DFT results

LiYMgWO₆ [P2₁, monoclinic]
functional: r2SCAN, at 0 K, by one route
Psp: 44.5 μC/cm²

La4Ir3Ge [Pmm2]
functional: r²SCAN
shear modulus G: 20 GPa
Young's modulus E: 55 GPa

BiGa₂S₄ [P4/nnc, tetragonal]
functional: r2SCAN+rVV10
largest principal value of the r2SCAN BTE lattice thermal conductivity tensor at 300 K: 7.53 W/m-K

InAlP₂ [P4̄m2, tetragonal]
functional: r²SCAN
volume: 23.0 Å3/atom

Sr₂Mn₂Sb₂O [P6₃/mmc, hexagonal]
functional: r2SCAN+rVV10
incompressibility: 53 GPa

Pd₄SbAs [Cmc2₁, orthorhombic]
functional: r2SCAN+rVV10
net magnetic moment μ: 0.00 Bohr magnetons per atom

YScSe₃ [Pnma, orthorhombic], temperature: 300
functional: r²SCAN
κL,c(300 K) from DFT (r2SCAN) + phonon BTE: 1.63 W/m-K

zincospiroffite (Zn₂Te₃O₈)
functional: r²SCAN
volume: 14.8 Å3/atom
measured: volume 14.82 Å³/atom (diffraction)

HfTe₄ [P4/mcc, tetragonal]
functional: HSE06
volume: 31.8 Å3/atom

Tl₂MnSnTe₄ [I4̄2m, tetragonal]
functional: PBEsol+U, on the structure from r2SCAN+rVV10
ε∞: 13.88

wurtzite cadmium sulfide
functional: strained cells' stresses (r2SCAN+rVV10)
P-wave modulus (AMSET input): 84 GPa

Ag₂ZrF₇ [C2/c, monoclinic]
functional: HSE06
calculated min. direct gap: 0.92 eV

manganese dioxide [Fd3̄m, cubic]
functional: r2SCAN+U
shear modulus G: 76 GPa
Young's modulus E: 185 GPa

Gd2HgS4 [Fd-3m]
functional: r²SCAN
density: 5.82 g cm⁻³
formation energy ΔEcp relative to the most competing phases: 37 meV atom⁻¹
E_coh: 4.61 eV per atom

TeSe₃O [P1, triclinic]
functional: perturbation theory (r2SCAN)
ε∞ (AMSET input): 8.7

Ta₁₂WO₃₃ [C2, monoclinic]
functional: r2SCAN+rVV10
net magnetic moment μ: 0.00 Bohr magnetons per atom

Zr2BBr2 [R-3m]
functional: r2SCAN+rVV10
volume: 21.1 Å3/atom

Ca₇In₃N₂ [Cmmm, orthorhombic]
functional: r2SCAN, with independent particles
film extinction coefficient at 193 nm: 1.35
film RI at 193 nm: 0.90
thickness giving an optical density (OD) of 3 at a wavelength of 193 nm: 84 nm

RuGa₂ [Fddd, orthorhombic], temperature: 300, grain: 20, mass of: Ga, mass: 16.0
functional: Boltzmann equation in the hybrid HSE06, with Ga's mass set to 16
average lattice thermal conductivity at 300 K for a grain size of 20 nm (BTE, HSE06, atomic mass of one element changed): 5.18 W/m-K

NdCd₆ [P4/mmm, tetragonal]
functional: r²SCAN
enthalpy of formation: -0.20 eV per atom

TiVN [P4/nmm]
functional: r²SCAN
r2SCAN pairing gap variation over the Fermi surface, with spin-orbit correction if any: 414 %
clean-limit λL (r2SCAN, SOC-corrected where applicable): 47 nm
r2SCAN superconducting coherence length in the clean limit, including any spin-orbit correction: 4861 nm
product λ⟨ω²⟩ of EPC constant and mean square phonon frequency in r2SCAN, with any SOC correction: 566 meV²
ω_log (r2SCAN, with any SOC correction): 33.6 meV
clean-limit depairing current density: 0.93 MA/cm²

Cu2CdSiSe3S [Cm]
functional: HSE06
calculated min. direct gap: 1.71 eV

CuSi₂P₃ [Cc, monoclinic]
functional: r²SCAN
volume: 17.8 Å3/atom

Li2PbHfF8 [I-4]
functional: PBE0
calculated min. direct gap: 8.13 eV
density: 6.07 g cm⁻³
formation energy ΔEcp relative to the most competing phases: 6 meV atom⁻¹